When NiPtAu2Ag4 (Pc) (2 + 2 superlattice) is calculated with PBEsol, the calculated band-gap energy is 0.0 eV.

When YCu3As2 (P-3m1) is calculated with HSE06, the calculated band-gap energy is 0.0 eV.

When TiNb (Pmmn) is calculated with TASK, the calculated band-gap energy is 0.0 eV.

When Ti2SiGe (Pmc21) (1 + 1 superlattice) is calculated with PBEsol+DMFT, the calculated band-gap energy is 0.0 eV.

We ran HSE06 on Hf4ZnSn (P4/nmm) (2 + 2 superlattice) and found that its calculated band-gap energy is 0.0 eV.

We ran B3PW91 on SnGeO4 (Cmmm) (1 + 1 superlattice) and found that its calculated band-gap energy is 3.3 eV.

When Eu2HFCl2 (P-4m2) (1 + 1 superlattice) is calculated with HSEsol, the calculated band-gap energy is 2.2 eV.

When BaSrO2 (P-3m1) (2 + 2 superlattice) is calculated with B1WC, the calculated band-gap energy is 3.9 eV.

When Mg3Cd3Se2Te4 (Cm) is calculated with HSE06, the calculated band-gap energy is 2.1 eV.

We ran r2SCAN-L on FeNi5 (Cmmm) and found that its calculated band-gap energy is 0.0 eV.

When SrLaRh (Cmcm) is calculated with r2SCAN+rVV10, the calculated band-gap energy is 0.0 eV.

When Pd2AlGa (P4/mmm) (1 + 1 superlattice) is calculated with r2SCAN, the calculated band-gap energy is 0.0 eV.

When HfTiGe (P4/nmm) is calculated with WC, the calculated band-gap energy is 0.0 eV.

When InCl (indium(I) chloride) (Fm-3m) is calculated with HISS, the calculated band-gap energy is 2.2 eV.

We ran CAM-B3LYP on ZnIn2GeP4 (I-42m) and found that its calculated band-gap energy is 4.1 eV.

When HfZrTi2N4 (P2/m) is calculated with SCAN, the calculated band-gap energy is 0.0 eV.

We ran PBEsol on CsRbZn2P2 (P-3m1) and found that its calculated band-gap energy is 0.5 eV.

When Ti4CdAu (Pmmn) (2 + 2 superlattice) is calculated with mBEEF, the calculated band-gap energy is 0.0 eV.

We ran mTASK on a sheet of SnGeTe2 (two layers, parallel, Sn over a deeper Te) and found that its calculated band-gap energy is 0.0 eV.

When a 2D sheet of Ca2In2S5 is calculated with HSE12 (remark: doubtful: the run may have ended in a false, metastable or unconverged electronic or spin state), the calculated band-gap energy is 2.2 eV.

We ran LDA on Hf2Ti2PdCu (Cmmm) (1 + 1 superlattice) and found that its calculated band-gap energy is 0.0 eV.

We ran PBEsol on wurtzite InAs (P63mc) and found that its calculated band-gap energy is 0.0 eV. In experiments on InAs (wurtzite, P63mc), the band gap is 0.48 eV (nanostructure, 10 K, polarized photocurrent spectroscopy).

We ran LDA on CsRbCaMgSb2 (Pmm2) (1 + 1 superlattice) and found that its calculated band-gap energy is 1.0 eV.

When tetragonal rutile tin dioxide is calculated with WC, the calculated band-gap energy is 1.0 eV. In the lab, it shows a band gap of 3.5 eV (n-type electrode).